GeTe in R-3m, #166 was studied in r2SCAN+rVV10, where its V/N equals 28.5 A^3/atom. As measured, GeTe (Fm-3m) has a volume of 27.16 Å³/atom (diffraction).
SrAg2SnO4 in P-1, #2 was studied in r2SCAN, where its V/N equals 14.4 A^3/atom.
SrNdCo3 in Cmc2_1, #36 was studied in r2SCAN, where its V/N equals 20.3 A^3/atom.
Na2TeO4 in Pbcn, #60 was studied in r2SCAN+rVV10, where its V/N equals 12.8 A^3/atom. In experiments on Na2TeO4 (Pbcn), the volume is 13.22 Å³/atom (diffraction).
Within r2SCAN+rVV10, NiHfTe4 in P-3m1, #164 is found to have a V/N of 26.5 A^3/atom.
Within r2SCAN+U, Cu2ZnO4 in I4_1/a, #88 is found to have a V/N of 9.7 A^3/atom.
Within r2SCAN+rVV10, FeHfNS2 in P321, #150 is found to have a V/N of 15.7 A^3/atom.
Ag2AlBO4 in P42/nnm was studied in r2SCAN, where its V/N equals 11.5 A^3/atom.
Ge3SiTe5 in P-3, #147 was studied in r2SCAN+rVV10, where its V/N equals 28.6 A^3/atom.
Within r2SCAN, La3Ti2N6 in I4/mmm, #139 is found to have a V/N of 14.6 A^3/atom.
CsAg2F6 in P4/m, #83 was studied in r2SCAN, where its V/N equals 17.8 A^3/atom.
MgNi2Pd9Te2 in P4mm was studied in PBEsol, where its V/N equals 15.5 A^3/atom.
Mn3O4F2 in P4_2/mnm, #136 was studied in r2SCAN+U, where its V/N equals 10.5 A^3/atom.
Within r2SCAN+rVV10, Al2AsSe5 in P2_1/c, #14 (spin-unpolarized) is found to have a V/N of 27.9 A^3/atom.
Cu2TiO5 in C2/m was studied in r2SCAN, where its V/N equals 10.8 A^3/atom.
Within r2SCAN, Y2MoN3 in C2/m is found to have a V/N of 13.5 A^3/atom.
Ni2PtO4 in P4_122, #91 was studied in r2SCAN+U, where its V/N equals 10.9 A^3/atom.
LiTi9Co2C9 in P4/mmm was studied in r2SCAN, where its V/N equals 10.5 A^3/atom.
NiPd2O5 in P21/c was studied in r2SCAN+U, where its V/N equals 10.4 A^3/atom.
Within r2SCANh, In2S3 in I41/amd is found to have a V/N of 23.9 A^3/atom. In experiments on In2S3 (I41/amd), the volume is 23.49 Å³/atom (293 K, diffraction).
AgTiNbO5 in P-1, #2 was studied in r2SCAN+rVV10, where its V/N equals 12.4 A^3/atom.
ZnSnSiO5 in Pnnm, #58 was studied in r2SCAN+rVV10, where its V/N equals 12.8 A^3/atom.
ScZr3N5 in C2/m was studied in r2SCAN, where its V/N equals 12.1 A^3/atom.
ZnZrO3 in Pca2_1, #29 was studied in r2SCAN, where its V/N equals 11.3 A^3/atom.